At the WC level, rhombohedral CsGeI₃ (space group R3m, no. 160) shows a computed bandgap of 0.43 eV. Experimentally, it has a band gap of 1.51 eV (20 K, band-edge photoluminescence peak). At the PBE+D3(BJ) level, a 2D sheet of Bi₂S₃ shows a valence band maximum below the vacuum level of 6.39 eV. According to PBE+D3(BJ), hexagonal ordered W₀.₂₅Mo₀.₇₅Se₂ (space group P6̄m2, no. 187) has a computed bandgap of 0.75 eV. At the DFT (PBE) level, trigonal MoHfP₂ (space group P3̄m1, no. 164) shows an electronic DOS in a window of about ±0.2 eV centered on the Fermi energy of 0.412 states/eV per atom and a mean Fermi velocity ⟨v_F⟩ of 3.858 10⁵ m/s. According to EAM (force field), monoclinic Fe₃Co₃PtNi₅ (space group Pm, no. 6) (+2.4% axial strain along [001] at fixed cross-section) has a strain energy per atom of 4.780 meV per atom and an applied uniaxial stress (σ > 0 for tension) of 5.434 GPa. At the PET-MAD-S 1.6 (machine-learned potential) level, rhombohedral HfSi₄CGe₄ (space group R3m, no. 160) shows a lowest optical phonon frequency at Γ (imaginary shown as negative) of -39.44 cm-1. According to MACE-MPA-0 (machine-learned potential), trigonal Co₄Cu₃Al₇ (space group P3m1, no. 156) has a G_Hill of 51.52 GPa, a Young's modulus (Voigt–Reuss–Hill average) of 136.3 GPa, an elastic stiffness c11 of 179.9 GPa, an elastic stiffness c12 of 94.83 GPa, an elastic stiffness c13 of 92.34 GPa and an elastic stiffness c33 of 247.5 GPa. At the DFT (PBEsol) level, LaAl2BiO6 (space group R32) shows a computed lowest direct bandgap of 2.808 eV. According to PET-OMat-S (machine-learned potential), hexagonal LiHg₃ (space group P6₃/mmc, no. 194) (biaxial ε_∥ = +1.2%, (0001) plane) has a strain energy per atom of 0.660 meV per atom and a mean in-plane normal stress in the tension-positive convention of 0.357 GPa. At the DFT (PBEsol) level, rhombohedral PdNiSi₄ (space group R3̄m, no. 166) shows an electronic DOS in a window of about ±0.2 eV centered on the Fermi energy of 0.338 states/eV per atom. At the EAM (force field) level, cubic MoAl₂ (space group Fm3̄m, no. 225) shows an elastic stiffness c11 of 24.65 GPa, an elastic stiffness c12 of 54.00 GPa and an elastic stiffness c44 of -29.82 GPa. According to DFT (PBE), orthorhombic ordered PbHf₀.₅Ti₀.₅O₃ (space group Pmm2, no. 25) (+1.5% axial strain along [010] at fixed cross-section) has a strain energy per atom of 1.973 meV per atom and an applied uniaxial stress (σ > 0 for tension) of 3.339 GPa. According to PET-OMat-S (machine-learned potential), tetragonal V₅B₂Si (space group I4/mcm, no. 140) (biaxial ε_∥ = -0.8%, (100) plane) has a strain energy per atom of 2.275 meV per atom and a mean in-plane normal stress in the tension-positive convention of -4.056 GPa. At the hybrid DFT (HSE06) level, a 2D sheet of HfS₂ shows an electron affinity χ of 4.88 eV. At the DFT (PBEsol) level, monoclinic RuCo₂NiSi₈ (space group P2/m, no. 10) (biaxial ε_∥ = +1%, (001) plane) shows a cell volume per atom of 13.3 A^3/atom. At the DFT (PBEsol) level, rhombohedral Zn₇S₄Se₃ (space group R3m, no. 160) shows an effective mass of electrons of 0.13 m₀.